Calculated properties

r²SCAN+U predicts that Mn7O12 [C2/m] has an enthalpy of formation of -1.90 eV per atom.
r2SCAN predicts that L12 NbIr3 has an enthalpy of formation of -0.68 eV per atom.
r2SCAN gives Ti4B5O [Cmcm] an enthalpy of formation of -1.40 eV per atom.
HSE06 gives Mg3BN3 [P-6m2] an enthalpy of formation of -0.90 eV per atom.
HSE06+D3 gives NaPb2IF4 [P4mm] an enthalpy of formation of -2.18 eV per atom.
r2SCAN gives Os2Be2Si [I4/mmm] an enthalpy of formation of -0.08 eV per atom.
PBE predicts that LiCa3TaN4 [P-1] has an enthalpy of formation of -1.07 eV per atom.
r²SCANh gives TlInS2 [Cm] an enthalpy of formation of -0.71 eV per atom.
r2SCAN gives Sr2BiRhO6 [P21/c] an enthalpy of formation of -1.90 eV per atom.
r2SCAN predicts that KZn2As2 [P-3m1] has an enthalpy of formation of -0.41 eV per atom.
PBE predicts that L21 ScNi2Al has an enthalpy of formation of -0.63 eV per atom.
As measured, Cr2O3 (hexagonal, R-3c) has a formation enthalpy of -1128.4 kJ/mol (298 K). r²SCAN+U gives Cr2O3 [R-3] an enthalpy of formation of -2.25 eV per atom.
r²SCAN+U predicts that CuNi3O4 [C2/m] has an enthalpy of formation of -1.08 eV per atom.
HSE06 gives SrCuAs [P63/mmc] an enthalpy of formation of -0.94 eV per atom.
r2SCAN gives ReFeB [Pnma] an enthalpy of formation of -0.20 eV per atom.
PBEsol gives MAX-phase Cr2AlC an enthalpy of formation of -0.23 eV per atom.
r2SCAN gives Gd2UO4N [R3m] an enthalpy of formation of -3.25 eV per atom.
r²SCAN+rVV10 gives PbBiO2I [Cmcm] an enthalpy of formation of -1.27 eV per atom.
PBEsol gives KNaTiF6 [P4/nmm] an enthalpy of formation of -3.25 eV per atom.
r2SCAN predicts that Mn3Fe5Co8 [R-3m] has an enthalpy of formation of -0.22 eV per atom.
HSE06 gives Li3TaO4 [Pmn21] an enthalpy of formation of -2.55 eV per atom.
PBE gives PrSbTe [I4/mmm] an enthalpy of formation of -1.17 eV per atom.
r²SCAN+D4 gives H4P3O2Cl7 [P1] an enthalpy of formation of -0.84 eV per atom.
r2SCAN predicts that CaNi2Sn [R-3m] has an enthalpy of formation of -0.28 eV per atom.
In experiments on BN (P63mc), the formation enthalpy is -263.2 kJ/mol (powder, 298.15 K, fluorine bomb calorimetry). r2SCAN gives w-BN an enthalpy of formation of -1.30 eV per atom.
r2SCAN predicts that Li2Mg5B4N8 [C2] has an enthalpy of formation of -1.04 eV per atom.
r2SCAN predicts that Ra2LaBiO6 [C2/m] has an enthalpy of formation of -2.55 eV per atom.
PBEsol gives LaSbF8 [Cccm] an enthalpy of formation of -3.00 eV per atom.
r²SCAN+rVV10 predicts that LiNbN2 [Pnma] has an enthalpy of formation of -1.17 eV per atom.
HSE06 gives PbSnF6 [R-3] an enthalpy of formation of -2.52 eV per atom.
r2SCAN gives NaLuS2 [I41/amd] an enthalpy of formation of -2.06 eV per atom.
PBE gives Li10Mn2O7 [C2] an enthalpy of formation of -1.71 eV per atom.